Simulation summary

crystal & space group & case & functional & remark & result & lab value \\
\hline
zincblende silicon carbide & - & - & PET-OMAD-S (machine-learned potential) & - & energy relative to the P3m1 phase -2.08 meV atom⁻¹ & - \\
Ni2Zn2SbAs & P4mm & -1.5% uniaxial strain along [001], other dimensions held & PBEsol & without LO-TO splitting & maximum zone-center phonon frequency (no LO-TO splitting) 246 cm^-1 & - \\
NbSeTe & P-6m2, no. 187 & - & PBE+D3(BJ) & - & calculated VBM–CBM gap 0.00 eV & - \\
BaSrHfSnO6 & F-43m, no. 216 & - & HSE06@PBE & - & calculated VBM–CBM gap 5.93 eV & - \\
ordered PbS0.5Se0.5 & P2/m, no. 10 & (010) biaxial strain, ε = +2% & r2SCAN & - & calculated VBM–CBM gap 0.42 eV & unstrained PbS0.5Se0.5 (alloy, Fm-3m): band gap = 0.33 eV (300 K) \\
ordered Ta1.6Nb0.4Ge & C2/m, no. 12 & - & PBEsol & - & average distance from the Ge site to its 6 nearest neighbors 2.627 Å & - \\
YGa6 & Pm-3m, no. 221 & - & WC & - & calculated VBM–CBM gap 0.00 eV & - \\
Bi3AlN4 & P-43m, no. 215 & - & PBE & doubtful: the cell is unstable against strain in DFT & elastic stiffness c11 112.6 GPa; elastic stiffness c12 94.96 GPa; elastic stiffness c44 -80.37 GPa & - \\
MoVSe4 & - & 2D sheet & PBE & - & calculated VBM–CBM gap 0.00 eV & - \\
PbSiC2 & Pmm2, no. 25 & pressurized to 1 GPa & LDA & - & average DOS within approximately ±0.2 eV of the Fermi level 0.291 states/eV per atom; Fermi-surface average of v_F 8.013 10⁵ m/s & - \\
rhombohedral BFO & R3c, no. 161 & - & PBEsol & - & calculated minimum vertical band gap 0.837 eV & - \\
TiMo5 & P4/mmm, no. 123 & +2% [100] uniaxial strain, lateral dimensions fixed & CHGNet 0.3.0 (machine-learned potential) & - & ΔE vs. the undeformed cell 6.357 meV atom⁻¹; stress along the uniaxial loading direction (positive for tension) 6.067 GPa & - \\
PbSi3C2Ge2 & Pmm2 & - & GFN1-xTB (tight binding) & - & softest optical mode frequency at q = 0 (negative if unstable) 42.76 cm^-1 & - \\
MnFe2PdNi2 & Cm & +2.4% biaxial strain in the (001) plane & SevenNet-l3i5 (machine-learned potential) & - & volume per atom 12.7 A^3/atom & - \\
ordered Hf0.5Zr0.25Ti0.25S2 & P2/m, no. 10 & shear strain of +2.25% between the [010] and [001] directions & PBE+D3(BJ) & doubtful & electron effective mass m* 0.58 m_e & - \\
MnCoPdNi & Pmm2, no. 25 & (010) biaxial strain, ε = +1% & SevenNet-l3i5 (machine-learned potential) & doubtful: it relaxed to a cell whose proportions differ from the given one's by over 8% & volume per atom 12.3 A^3/atom & - \\
Mn2PtNi5 & Pmmm, no. 47 & uniaxial strain ε = +2% along [100] & WC & - & average DOS within approximately ±0.2 eV of the Fermi level 1.129 states/eV per atom; degree of spin polarisation around E_F 16.20 %; maximum site-projected spin moment 3.103 Bohr magnetons & - \\
AlFeP2S6 & - & 2D sheet & r2SCAN & - & magnetic moment per atom 0.30 μB/atom & - \\
ordered Sn0.1Si0.9 & I-4m2, no. 119 & - & GFN1-xTB (tight binding) & - & softest optical mode frequency at q = 0 (negative if unstable) 53.93 cm^-1 & - \\
TiIrCoNi & Pmmm, no. 47 & - & LDA & - & volume per atom 11.9 A^3/atom & - \\
Ba2CaAs2 & Cmc2_1, no. 36 & - & PBEsol & - & electron effective mass m* 0.38 m_e & - \\
KCdSb & P4/nmm & -1.5% uniaxial strain along [110] & r2SCAN & doubtful & softest optical mode frequency at q = 0 (negative if unstable) 22.86 cm^-1 & - \\
Lu3ZrN4 & Pm-3m, no. 221 & - & PBEsol & - & ΔE_f -1.96 eV per atom & - \\
CoNbS4 & - & 2D sheet, +1.5% uniaxial strain along the shortest lattice vector & HSE06 & doubtful: the step to a band edge, which was taken from another method's bands, may not hold here & calculated minimum vertical band gap 1.198 eV & - \\